DFT results

B2 C1 Lu1 Ni2 in I4/mmm, (100) face, 6.9 Å thick layer
functional: r2SCAN
DOS within ~0.2 eV of EF: 0.484 states/eV per atom

B1 HfN, neutral interstitial carbon atom, 32-atom supercell, N-rich conditions
functional: r2SCAN+SOC
remark: doubtful: it includes the strain energy of another functional's geometry
ΔEf: 4.01 eV

Sb4Se3Te3, sheet
functional: PBE
remark: doubtful
valence band maximum below the vacuum level: 4.49 eV

YSc2InAlN5 in Imm2
functional: r2SCAN
formation energy per atom: -1.44 eV atom⁻¹

Cd2 S1 Se2 Zn1 in I-4m2, (100) face, 10.5 Å thick layer
functional: HSE06@PBE
theoretical minimum vertical band gap: 2.246 eV

Ni in Im-3m
functional: WC
maximum local spin moment: 0.565 μB
measured: Ni (Fm-3m): ordered moment = 0.62 μB (for Ni, neutron scattering)

tantalum niobium telluride (Ta2NbTe6) in Cm, (010) face, 5.4 Å thick layer
functional: PET-OMAD-S (machine-learned potential)
surface energy per unit area: 0.67 J m⁻²

1T-PtSSe
functional: PBEsol
remark: doubtful: it includes the strain energy of another functional's geometry
formation energy per atom: -0.41 eV atom⁻¹